Calculated properties

With r²SCAN, we obtain for zirconium monoboride (ZrB) (space group Cmcm) a volume of 14 Å³/atom. Calculations on AgCu2Zn4 (space group I4/mmm) (on the lattice of MgCu2Zn4) with vdW-DF2 yield a calculated band gap of 0.0 eV. With MACE-MPA-0 (machine-learned potential), we obtain for Co2NiSi3P6 (space group C2) (at 4 GPa) (remark: without LO-TO splitting) a highest zone-center phonon frequency of 413 cm-1. Calculations on PdTe5 (space group P2/m) with BEEF-vdW yield a volume of 30 Å³/atom. Calculations on Tl2GaAl2N5 (space group I-4m2) with LDA (remark: doubtful: the gap is so narrow that the bands may be crossed or inverted) yield a calculated band gap of 0.0 eV. With BEEF-vdW, we obtain for ilmenite-type zinc metasilicate (at 2.5 GPa) a volume of 9 Å³/atom. As measured, ZnSiO3 (C2/c) at ambient pressure has a volume of 11.05 Å³/atom (diffraction). With optB86b-vdW, we obtain for BeAg2SnSe4 (space group I-4) (remark: doubtful: it includes the strain energy of another functional's geometry) a formation energy of -0.3 eV/atom. With HSE, we obtain for RhPd (space group P-6m2) (remark: doubtful: a missing or small moment may come from starting with too little spin, or none) a formation energy of 0.2 eV/atom. With HSE, we obtain for RhNi2Sn (space group P4/mmm) a lowest optical phonon at the zone centre (negative if imaginary) of 133.2 cm⁻¹. With PET-OMAD-S (machine-learned potential), we obtain for Cd3HgSe6Zn2 (space group Cm) a shear modulus (Hill average) of 17.90 GPa, a Young's modulus (Hill average) of 48.32 GPa, a highest zone-centre vibration of the computed cell of 216.4 cm⁻¹, an energy of mixing from Hg2ZnSe3 and Cd2ZnSe3 in the P3m1 structure of 1.438 meV/atom, a Poisson's ratio (Hill average) of 0.350 and a longitudinal speed of sound in a polycrystal of 3.588 km/s. Calculations on CdS3TeZn3 (space group P3m1) (at 0.5 GPa) with HSE yield a volume of 23 Å³/atom. Calculations on Al5N3O3 (space group Pmm2) with MACE-MPA-0 (machine-learned potential) yield a formation energy of -2.2 eV/atom. With r²SCAN+SOC, we obtain for Ag5Y (space group P4/mmm) a density of states within about 0.2 eV of the Fermi level of 0.359 states/eV per atom. With r²SCAN, we obtain for Ge5S3Se2 (space group R-3m) a formation energy of -0.1 eV/atom. With GGA-PBEsol, we obtain for MoRh (space group Cmmm) a density of states within about 0.2 eV of the Fermi level of 0.919 states/eV per atom, a mean Fermi velocity of 3.487 10⁵ m/s, a Drude plasma energy (mean over directions) of 5.342 eV and a resistivity times mean free path, ρλ (mean over directions) of 8.030 10⁻¹⁶ Ω m². Calculations on C4SiTa2W (space group P3m1) (-0.8% biaxial strain in the (0001) plane) with GGA-PBEsol yield a volume of 13 Å³/atom.